InS (indium monosulfide), sheet, in-plane uniaxial ε = -0.8%, ⊥ shortest lattice translation by DFT-PBE → IP 6.38 eV
wurtzite-derived zinc silicon nitride, +0.5% uniaxial strain parallel to [100] by DFT-r2SCAN → cell volume per atom 10.3 Å3/atom
Au2Cl6Re in No. 148 by DFT (LDA) (remark: not the ground state; doubtful) → cell volume per atom 19.9 Å3/atom
Cd3Mg3SeTe5 in No. 156, +3.6% (10-10) biaxial strain by DFT-PBEsol → hole effective mass (harmonic mean over directions) 0.252 m_e, strain energy per atom 14.58 meV per atom, mean in-plane stress σ∥ (positive = tensile) 2.029 GPa
CuNi3 in No. 139, -1.5% uniaxial strain parallel to [110] by SevenNet-l3i5 (machine-learned potential) → cell volume per atom 10.9 Å3/atom
Na3Bi (sodium bismuthide) in No. 194, in the unit cell of Na3Sb by DFT-r2SCAN → avg. NN distance rNN 3.113 Å, average distance from the Bi site to its 11 nearest neighbors 3.296 Å
Mg3Bi2 in P-3m1, on the lattice of Mg3Sb2 by DFT-r2SCAN → lowest optical phonon frequency at Γ (imaginary shown as negative) 61.94 1/cm
Cs3NbO8 in No. 121 by DFT-PBEsol (remark: doubtful) → hole effective mass (harmonic mean over directions) 4.576 m_e
Li2Ag3FeF8 in R-3m by DFT-r2SCAN → net magnetization 0.36 μ_B/atom
PtSn4 in No. 68, -3.6% (001) biaxial strain by DFT-r2SCAN → longest center-to-vertex distance in the Sn coordination polyhedron 2.983 Å, strain perpendicular to the (001) plane 2.421 %
ordered Ge0.5Si0.5C in No. 156, -1% (0001) biaxial strain by DFT-PBEsol → unit-cell parameter a 3.118 Å, lattice parameter c 10.35 Å, calculated density 4.752 g/cc, avg. NN distance rNN 1.905 Å, shortest Ge–X distance (X in the first shell) 1.930 Å, longest center-to-vertex distance in the Ge coordination polyhedron 1.990 Å
ordered AlP0.25As0.75 in No. 156 by SevenNet-0 (machine-learned potential) → bulk modulus K 74 GPa
Ge2SSe in Pmn21 by DFT (LDA) → theoretical min. direct gap 1.006 eV; vs lab value: Ge2SSe (alloy, Pnma): smallest direct gap 1.38 eV (polarised absorption and photoreflectance)
Ir2RhTa in No. 123 by BLYP → theoretical energy gap 0.00 eV
ZnGeN2 (zinc germanium nitride) in No. 156, in the unit cell of ZnSnN2 by DFT-PBEsol → DOS within ~0.2 eV of EF 0.086 states/eV per atom, Voigt–Reuss–Hill shear modulus 59.94 GPa, VRH Young's modulus 138.8 GPa, C11 152.9 GPa, C12 43.23 GPa, C13 15.69 GPa
ordered AlAs0.5P0.5 in No. 160 by PET-OMat-S (machine-learned potential) → lowest optical phonon frequency at Γ (imaginary shown as negative) 86.46 1/cm
Mo2ReS8Ta in No. 25, -1.5% (010) biaxial strain by rev-vdW-DF2 → cell volume per atom 17.6 Å3/atom
BiNaP2Se6 in No. 4, -0.5% (001) biaxial strain by DFT-PBE → theoretical energy gap 1.68 eV
F5KNaV in No. 63 by PBE+U → formation energy from the elements -3.10 eV atom⁻¹
FeAsS in P21/c, -1% biaxial strain in the (100) plane by PET-OMat-S (machine-learned potential) → cell volume per atom 14.3 Å3/atom; vs lab value: unstrained FeAsS (P21/c): volume 14.62 Å³/atom (diffraction)
C2Co6GeZn in No. 123 by LAK (remark: doubtful: it includes the strain energy of another functional's geometry) → formation energy from the elements 0.39 eV atom⁻¹
SbInSeTe2, sheet by DFT-PBEsol (remark: doubtful) → IP 4.81 eV
Ge5C3 in P-43m by DFT-r2SCAN → bulk modulus K 137 GPa
CGe3 in No. 156 by GFN1-xTB (tight binding) → C44 36.55 GPa
Ge5Si2C in P3m1, +3% uniaxial strain along [11-20] by GFN1-xTB (tight binding) → cell volume per atom 21.1 Å3/atom
Sn2GeSi in P-4m2, at 1.5 GPa by DFT-PBEsol → cell volume per atom 27.0 Å3/atom
MnO6Sr2Te in No. 12 by DFT-r2SCAN → net magnetization 0.50 μ_B/atom
NaCa2LaTi4O12 in P-42m, +1.6% biaxial strain in the (100) plane by HSE06+D3(BJ)-ATM → theoretical energy gap 3.30 eV
Al8EuLa in No. 65 by DFT-PBE → formation energy from the elements -0.33 eV atom⁻¹
MgPb4Se3Te2 in Cm, +1.5% shear strain between [100] and [010] by HSE06@PBE → theoretical min. direct gap 1.289 eV
CGeSnTi in No. 156 by r²SCAN+rVV10 (remark: doubtful: it includes the strain energy of another functional's geometry) → formation energy from the elements 0.47 eV atom⁻¹
AgCoAl in R3m by DFT-PBE → calculated density 7.379 g/cc, avg. NN distance rNN 2.545 Å, unit-cell parameter a 2.822 Å, average distance from the Co site to its 12 nearest neighbors 2.710 Å